First-principles data

- LuNi2Si2 [I4/mmm]: PBEsol (remark: without LO-TO splitting) highest phonon wavenumber at q = 0 (without LO–TO splitting) 437 cm-1
- IIn, 2D sheet: MACE-MPA-0 (machine-learned potential) (remark: without LO-TO splitting) highest phonon wavenumber at q = 0 (without LO–TO splitting) 96 cm-1
- ordered SnS0.5Se0.5 [P4/mmm], keeping the Cd2SSe lattice: PET-OMat-S (machine-learned potential) (remark: without LO-TO splitting) highest phonon wavenumber at q = 0 (without LO–TO splitting) 145 cm-1
- rock-salt PbS: PET-OMat-S (machine-learned potential) (remark: without LO-TO splitting) highest phonon wavenumber at q = 0 (without LO–TO splitting) 41 cm-1 [expt.: highest zone-centre phonon = 65.04 cm⁻¹ (300 K, zone-centre TO phonon)]
- Ca2NbO6Ru [I4/m]: SevenNet-l3i5 (machine-learned potential) (remark: without LO-TO splitting) highest phonon wavenumber at q = 0 (without LO–TO splitting) 752 cm-1
- ordered Si0.125Ge0.875 [P3m1], uniaxial strain ε = -1.5% along [0001]: PBEsol (remark: without LO-TO splitting) highest phonon wavenumber at q = 0 (without LO–TO splitting) 385 cm-1
- AlAs3Ga2 [P3m1]: LDA (remark: without LO-TO splitting) highest phonon wavenumber at q = 0 (without LO–TO splitting) 372 cm-1
- IrLaSi3 [I4mm], -3% biaxial strain parallel to (001): PET-OMat-S (machine-learned potential) (remark: without LO-TO splitting) highest phonon wavenumber at q = 0 (without LO–TO splitting) 393 cm-1
- ordered Hf0.5Ti0.5S2 [P2/m]: rev-vdW-DF2 (remark: without LO-TO splitting) highest phonon wavenumber at q = 0 (without LO–TO splitting) 342 cm-1
- CaPd5Se [P4/mmm]: PBEsol (remark: without LO-TO splitting) highest phonon wavenumber at q = 0 (without LO–TO splitting) 237 cm-1
- MgSrTe4 [P21/c]: PET-OMAD-S (machine-learned potential) (remark: without LO-TO splitting) highest phonon wavenumber at q = 0 (without LO–TO splitting) 232 cm-1
- ordered Sn0.25Si0.75 [R3m]: PBEsol (remark: without LO-TO splitting) highest phonon wavenumber at q = 0 (without LO–TO splitting) 465 cm-1
- 2H-Se2W: CHGNet 0.3.0+D3(BJ) (machine-learned potential) (remark: without LO-TO splitting) highest phonon wavenumber at q = 0 (without LO–TO splitting) 296 cm-1 [expt.: highest zone-centre phonon = 310 cm⁻¹ (resonant Raman scattering)]
- NbSe2, 2D sheet, under an in-plane biaxial strain of -1.5%: LDA (remark: without LO-TO splitting) highest phonon wavenumber at q = 0 (without LO–TO splitting) 304 cm-1
- Co2MnNi4Pd [P-4m2]: PET-OMat-S (machine-learned potential) (remark: without LO-TO splitting) highest phonon wavenumber at q = 0 (without LO–TO splitting) 264 cm-1
- GeHfO4 [P-421m], -1.2% biaxial strain parallel to (001): PBEsol (remark: without LO-TO splitting) highest phonon wavenumber at q = 0 (without LO–TO splitting) 836 cm-1
- Ru, -1.5% biaxial strain parallel to (10-10): EAM (force field) (remark: without LO-TO splitting) highest phonon wavenumber at q = 0 (without LO–TO splitting) 297 cm-1
- Ge2N4Si [Cc], uniaxially strained by -3% along [010], zero transverse strain: r2SCAN (remark: without LO-TO splitting) highest phonon wavenumber at q = 0 (without LO–TO splitting) 948 cm-1
- BC2Hf3 [I4/mmm]: PET-OMAD-S (machine-learned potential) (remark: without LO-TO splitting) highest phonon wavenumber at q = 0 (without LO–TO splitting) 630 cm-1
- Ba2BiO6Ta [Pmm2]: r2SCAN (remark: without LO-TO splitting) highest phonon wavenumber at q = 0 (without LO–TO splitting) 786 cm-1
- CrHfN3Zr [P3m1]: MACE-MPA-0 (machine-learned potential) (remark: without LO-TO splitting) highest phonon wavenumber at q = 0 (without LO–TO splitting) 473 cm-1
- Ir3Ni2Si10 [I4/mmm]: PET-OMat-S (machine-learned potential) (remark: without LO-TO splitting) highest phonon wavenumber at q = 0 (without LO–TO splitting) 404 cm-1
- Co3Fe3Mn2 [Pmm2]: MEAM (force field) (remark: without LO-TO splitting) highest phonon wavenumber at q = 0 (without LO–TO splitting) 344 cm-1
- AlTh2 [I4/mcm]: PBEsol (remark: without LO-TO splitting) highest phonon wavenumber at q = 0 (without LO–TO splitting) 288 cm-1
- CoPd2RuSi8 [P2/m]: PET-OMat-S (machine-learned potential) (remark: doubtful: it relaxed to a cell whose proportions differ from the given one's by over 8%; without LO-TO splitting) highest phonon wavenumber at q = 0 (without LO–TO splitting) 383 cm-1
- BeSc2P2Te [P-6m2]: PBE (remark: without LO-TO splitting) highest phonon wavenumber at q = 0 (without LO–TO splitting) 890 cm-1
- Mn2Ta Laves phase, +0.8% biaxial strain parallel to (0001): CHGNet 0.3.0 (machine-learned potential) (remark: without LO-TO splitting) highest phonon wavenumber at q = 0 (without LO–TO splitting) 183 cm-1
- MnCdTe2 [P-3m1]: PET-OMat-S (machine-learned potential) (remark: without LO-TO splitting) highest phonon wavenumber at q = 0 (without LO–TO splitting) 143 cm-1
- Nb2S5 [Pmmn]: SevenNet-0 (machine-learned potential) (remark: without LO-TO splitting) highest phonon wavenumber at q = 0 (without LO–TO splitting) 525 cm-1
- Ag3In3GaSb [Pm]: PET-MAD-S 1.6 (machine-learned potential) (remark: without LO-TO splitting) highest phonon wavenumber at q = 0 (without LO–TO splitting) 159 cm-1
- ordered Ba0.5Ca0.5ZrO3 [Amm2]: rigid-ion Morse (force field) (remark: without LO-TO splitting) highest phonon wavenumber at q = 0 (without LO–TO splitting) 911 cm-1
- ordered Zr0.5Ti0.5O2 [C2/m], -0.75% biaxial strain parallel to (010): PET-OMat-S (machine-learned potential) (remark: without LO-TO splitting) highest phonon wavenumber at q = 0 (without LO–TO splitting) 839 cm-1 [expt.: unstrained Zr0.5Ti0.5O2 (alloy, Pbcn): highest zone-centre phonon = 799 cm⁻¹ (Raman spectroscopy)]